First-principles data

NaH3ZnO3 (P42bc), (110) surface, 7.6 Å film by HSEsol => ionization potential 7.39 eV
YTi2S4I (P4/mmm), (101) surface, 8.3 Å film by PBEsol (remark: doubtful: the cells may differ in a second way, such as a distortion that only some of them made, so their differences needn't come from the stated change) => D(E) averaged from about 0.2 eV below to about 0.2 eV above EF 0.607 states/eV per atom
Zr3SiO(100) surface (#63), 3.5-Å-thick slab by PBEsol => surface energy σ 1.94 J m-2
RbAlSe2 (#15) by TPSS => strong-absorption edge at α = 10 × 10⁴ cm⁻¹ 4.052 eV, optical reflectance for 589 nm light 13.37 %, index of refraction n for 589 nm light 2.153, optical extinction coefficient at a wavelength of 589 nm 0.000, index of refraction n for 193 nm light 2.163, optical extinction coefficient at a wavelength of 193 nm 1.694
Ra2AuO3 (Immm), (100) surface, 7.7 Å film by BEEF-vdW => D(E) averaged from about 0.2 eV below to about 0.2 eV above EF 0.221 states/eV per atom
Fe2PtCo5Ni (#8) by EAM (force field) => speed of sound (shear waves, polycrystal) 2.091 km/s, Debye characteristic temperature from elastic data 311.9 K
VNiPtSi3 (#24) by r2SCAN => D(E) averaged from about 0.4 eV below to about 0.4 eV above EF 0.469 states/eV per atom, electron spin polarization in an energy window around EF 56.00 %, largest atomic spin magnetic moment 0.896 μB
Yb2PdPt5 (I4/mmm) by LDA => mean atomic volume 15.5 Å³/atom
Ca4MgTe5(11-20) surface (#166), 4.4-Å-thick slab by HSE06 => electron affinity (EA) 2.44 eV
chalcopyrite AgAlS2 (I-42d), Y substituting for Ag, 1 in 10 by HSEsol (remark: doubtful: the moment doesn't fit the electron count, so bands are partly filled on this k-mesh) => calculated max. energy gap near EF 2.809 eV, calculated E_gap (HOMO-LUMO) 0.000 eV, total magnetization of the cell 1.5 μB, largest atomic spin magnetic moment 0.442 μB; vs observed: undoped AgAlS2 (I-42d): band gap = 3.13 eV (single crystal, room-temperature gap)
La2O3(0001) surface (#167), 7.7-Å-thick slab by HISS+SOC (remark: doubtful: it includes the strain energy of another functional's geometry) => surface energy σ 1.09 J m-2
Sc3Ru2Pt (#164), neutral Ru_Sc defect (next to 4 Pt and 4 Ru), 36-atom supercell, referenced to the pure elements by MACE-MPA-0 (machine-learned potential) => E_form 2.65 eV
rhombohedral SrUO4(11-20) surface, 3.9-Å-thick slab by MVS => ionization potential 5.19 eV
K2MgC2O6 (#166), neutral Va_O defect, 44-atom supercell, referenced to the pure elements by r2SCAN+D4 => E_form 5.17 eV
L12 NbRu3, Mn_Nb defect, 1 of 8 replaced by r2SCAN => lattice parameter a 3.861 angstrom, mean dopant–neighbour distance over the 12 closest atoms 2.674 angstrom, change in average atomic volume -0.804 %
NpPd5Al2 (#139), In_Al defect, x_In = 25% by PBEsol (remark: not the ground state) => D(E) averaged from about 0.4 eV below to about 0.4 eV above EF 1.102 states/eV per atom, electron spin polarization in an energy window around EF 75.72 %, total magnetization of the cell 7.089 μB, largest atomic spin magnetic moment 3.311 μB
ZrTi2WN2 (#38) by r2SCAN => lattice parameter a 3.090 angstrom, lattice constant b 6.960 angstrom, lattice parameter c 7.315 angstrom, calculated density 8.419 g/cc, mean nearest-neighbour distance 2.074 angstrom, shortest interatomic distance d_min 2.050 angstrom
Pd2AuZn, slab model of the (110) surface, ~9 Å thick, outermost Au replaced by Ag by PBEsol => D(E) averaged from about 0.2 eV below to about 0.2 eV above EF 0.271 states/eV per atom
CsRbSr2Cl6 (#65) by PBEsol (remark: doubtful: the cell and its end members may not have kept one structure) => ΔE_mix vs. P4/mbm CsSrCl3 and P4/mbm RbSrCl3 1.285 meV atom⁻¹
SrCuZnGe2 (P4/nmm), (100) surface, 4.3 Å film by MACE-MPA-0 (machine-learned potential) => surface energy σ 0.72 J m-2
Ni6Zn2N (P4/mmm), Hg substituting for Zn, 1 in 8 by PBEsol+DMFT => maximum PM-phase persistent d-shell moment 0.235 μB, largest instantaneous d-electron local moment 1.025 μB
Zr2Sn3S5Se5 (P3m1), Br substituting for Se (site 5 of 5), 1 in 15 by r2SCAN+D3(BJ) => ΔE_sub -0.34 eV
Zr2CuZn6, slab model of the (0001) surface, ca. 11 Å thick, in the ordered crystal's own setting, outermost Zn sites occupied by Mg by r2SCAN => work function φ 4.00 eV
Zr2FePt9 (#123), neutral Fe_Pt defect (site 1 of 4), 24-atom supercell, referenced to the pure elements by PBEsol (remark: not the ground state) => E_form 0.20 eV
Ag2CdSnS4 (#31) by evGW@r2SCAN => calculated E_gap 1.34 eV
Ba3MgO (#221), neutral Va_O defect, 40-atom supercell, referenced to the pure elements by HSE06 (remark: doubtful: it includes the strain energy of another functional's geometry) => E_form 5.99 eV
Cd2Zn2Te3S (#8) by PBEsol (remark: doubtful: the gap is so narrow that the bands may be inverted) => harmonic mean of the directional hole effective masses 0.181 m_0
NaCdAs (F-43m) by HSE06 => calculated minimum direct energy gap 0.245 eV
Sc2MoGa5(100) surface (#107), 6.1-Å-thick slab by HSE06 => calculated E_gap 0.00 eV
PtAuAgZn (P4mm) by r2SCAN => D(E) averaged from about 0.4 eV below to about 0.4 eV above EF 0.270 states/eV per atom
ScGaO3(10-10) surface (#194), 8.6-Å-thick slab by PBEsol => electron affinity (EA) 3.83 eV
Ti2RhC(11-20) surface (#166), 4.4-Å-thick slab by HSE06 => D(E) averaged from about 0.2 eV below to about 0.2 eV above EF 0.689 states/eV per atom